| Crystal | Symmetry | Case | Functional | Remark | Result | experiment |
|---|---|---|---|---|---|---|
| K2CsSb | Fm-3m, no. 225 | -1% biaxial strain in the (001) plane | r2SCAN | - | volume 39.9 Å³/atom | - |
| Zn5MgS4Te2 | P3m1, no. 156 | - | PET-MAD-S 1.6 (machine-learned potential) | - | volume 23.0 Å³/atom | - |
| Ba2Y2O5 | C2/m | - | HSE06 | - | calculated smallest direct gap 4.561 eV | - |
| PbSnSTe | C2/m | - | HSE06 | - | calculated smallest direct gap 0.390 eV | - |
| HgZnCdSe3 | Cc | +2% uniaxial strain along [010] | PET-OMat-S (machine-learned potential) | - | volume 28.1 Å³/atom | - |
| Al2Ga3N3As2 | R3m, no. 160 | - | r2SCAN | - | volume 15.2 Å³/atom | - |
| Bi2S2Te | C2/m, no. 12 | - | rVV10 | - | lattice constant a 7.334 Å; lattice constant b 4.239 Å; lattice constant c 9.886 Å; density 6.795 g/cm³; mean distance to the nearest neighbour 2.896 Å; mean distance from Bi to its 3 nearest neighbours 2.799 Å | - |
| Cu5W | R32, no. 155 | - | HSE06 | doubtful: it includes the strain energy of another functional's geometry | formation energy 0.45 eV/atom | - |
| ZrSiO4 | I41/amd | +3% biaxial strain in the (110) plane | PBEsol | without LO-TO splitting | highest zone-center phonon 950 cm-1 | unstrained ZrSiO4 (zircon, tetragonal, I41/amd): highest zone-centre phonon 1008 cm⁻¹ (Raman spectroscopy) |
| half-Heusler PtTiGe | - | - | GW (G₀W₀@HSE06) | - | calculated band gap 1.45 eV | - |
| AlIn2N3 | P-3m1, no. 164 | +1.6% biaxial strain in the (0001) plane | PBEsol | - | energy relative to the unstrained cell 7.591 meV/atom; mean in-plane stress, positive in tension 6.855 GPa | - |
| Al2Ni4ZrHf | P-6m2, no. 187 | - | r2SCAN | - | density 8.085 g/cm³; mean distance to the nearest neighbour 2.500 Å; lattice constant a 4.061 Å; lattice constant c 8.029 Å; mean distance from the Hf site to its 8 nearest neighbours 2.684 Å | - |
| NiMn2CoFe2 | P4mm, no. 99 | on the lattice of Fe2CoPt2Ni | PBEsol+SOC | - | calculated band gap 0.00 eV | - |
| Mg3SSe2 | Immm, no. 71 | - | SCAN | doubtful: it includes the strain energy of another functional's geometry | formation energy -1.51 eV/atom | - |
| Zn2ZrO4 | Imma | - | HSE06 | without LO-TO splitting | highest zone-center phonon 677 cm-1 | - |
| Li2KCsSe2 | P4mm, no. 99 | - | PET-MAD-S 1.6 (machine-learned potential) | - | volume 27.6 Å³/atom | - |
| CdSrRb2Cl6 | Fm-3m, no. 225 | - | r²SCAN+D3(BJ) | without LO-TO splitting | highest zone-center phonon 300 cm-1 | - |
| TaAu5 | P-62m | - | WC | - | density of states within about 0.2 eV of the Fermi level 0.382 states/eV per atom | - |
| Rh3V2Mg | P4/mmm, no. 123 | - | HISS | - | density of states within about 0.2 eV of the Fermi level 0.560 states/eV per atom | - |
| PbNi2O4 | Fd-3m, no. 227 | - | HISS | - | lowest optical phonon at the zone centre (negative if imaginary) 112.6 cm⁻¹ | - |
| ScKPo2 | P63/mmc, no. 194 | - | PBEsol | without LO-TO splitting | highest zone-center phonon 223 cm-1 | - |
| B2 AlY | - | - | WC | - | calculated band gap 0.00 eV | - |
| Sn9Si | I-4 | - | HSE06 | - | calculated band gap 0.00 eV | - |
| GaRh4Mg2Si | P4/mmm, no. 123 | - | optB88-vdW | - | volume 14.1 Å³/atom | - |